Simulation summary

formula  symmetry  system  functional  remark  volume [Å³ per atom]  observed
AlBAsSb  Pmm2, No. 25  +4.5% strain applied along the [001] axis  DFT (r2SCAN)  -  21.2  -
L12 Pt₃Fe  Pm-3m, No. 221  +3% strain applied along the [110] axis  mBEEF  not the ground state  14.3  unstrained Pt3Fe (Pm-3m): volume = 14.42 Å³/atom (diffraction)
NbTaVC₃  Imm2, No. 44  -  DFT-PBEsol  -  10.3  -
ZnMgO₂  C2/m, No. 12  -2% strain applied along the [010] axis  DFT (r2SCAN)  -  9.4  -
germanous oxide  P2₁3, No. 198  -  hybrid DFT (HSE06)  -  14.4  -
K2PdBr4  I4/mmm  -  hybrid DFT (HSE06)  -  35.5  K2PdBr4 (P4/mmm): volume = 33.79 Å³/atom (diffraction)
AlRbPH  P6₃mc, No. 186  under biaxial strain of +1.5% in the (0001) plane  B3LYP+SOC  -  23.0  -
SrAl2Te4  I422  -1.5% biaxial strain in the (001) plane  DFT-PBEsol  -  31.3  -
GaAgZr₂  P4/mmm, No. 123  -  r²SCAN+rVV10  -  18.9  -
Zn₂Mg₃S₃Se₂  Cm, No. 8  -  BLYP  -  24.8  -
NiAs-type titanium(II) selenide  -  under biaxial strain of +1% in the (11-20) plane  rVV10  -  18.0  unstrained TiSe (P63/mmc): volume = 17.06 Å³/atom (diffraction)
Al4Se3S3  Cm  -1% uniaxial strain along [001]  PET-OMAD-S+D3(BJ) (machine-learned potential)  -  19.8  -
Hg₃STeSe  Cc, No. 9  -  B3PW91  -  30.5  -
Co2Sn3Pb  Fmm2  at 4 GPa  DFT-PBEsol  -  17.7  -
MnHf₃P₄  P3m1, No. 156  -  DFT (r2SCAN)  -  16.4  -
BiHgBa₂Sb  P2₁/m, No. 11  -  hybrid DFT (HSE06)  -  39.3  -